Computed values

r2SCAN+U with spin-orbit coupling run on Mn2FeRe2F15 [Cc] finished: spin canting angle = 2.66 °, weak ferromagnetic component of the moment per magnetic ion = 0.171 μ_B
r2SCAN+rVV10 run on YAl₃S₆ [P4/ncc] finished: ΔH_f = -1.5 eV per atom
r2SCAN+U run on FeRhO₃ [R3c] finished: crystallographic density D_x = 6.61 g/cm^3, decomposition energy (negative if stable) = 3 meV per atom
DFT (r2SCAN) run on Ru₃Ge₂ [Pnma] finished: cell volume per atom = 15 Å3/atom
DFT (r2SCAN) run on K₁₂Ga₅Ge₇H₄₁ [Pm] finished: crystallographic density D_x = 2.22 g/cm^3, decomposition energy (negative if stable) = 1 meV per atom, cohesive energy = 2.48 eV per atom
r2SCAN+rVV10 run on FeInIrS₅ [C2/m] finished: cell volume per atom = 20 Å3/atom
DFT (r2SCAN) run on SnGe2Si [C2/c] finished: magnetic moment per atom = 0.0 μB/atom
r2SCAN+U run on CrVO₄ [Pmn2₁] finished: ΔH_f = -2.3 eV per atom
DFT (r2SCAN) run on CuBO₃ [R3̄c] finished: highest magnetic moment on any atom = 0.97 μ_B, μ_0M_s = 0.00 T, energy gain of the FM state over the most stable alternative spin configuration = -168 meV per magnetic atom
r2SCAN+U run on AgTiF6 [C2] finished: cell volume per atom = 18 Å3/atom; vs observed: AgTiF6 (P-1): volume = 14.10 Å³/atom (diffraction)
DFT (r2SCAN) run on LaCo2Cu3 [P6/mmm] finished: theoretical electronic band gap = 0.0 eV
HSE06+D3 run on tellurite (TeO₂) finished: theoretical electronic band gap = 3.3 eV; vs observed: optical gap = 3.7 eV (optical absorption)
hybrid DFT (HSE06) run on Ca₂Mg₃CdNiS₇ [R3m] finished: theoretical minimum direct band gap = 2.71 eV
DFT (r2SCAN) run on MoB2O6 [C2] finished: magnetic moment per atom = 0.0 μB/atom
DFT (r2SCAN) run on Cr₃Ni₃Pd [Cmmm] finished: cell volume per atom = 12 Å3/atom
hybrid DFT (HSE06) run on BiReO₄ [Cmcm] finished: theoretical electronic band gap = 0.0 eV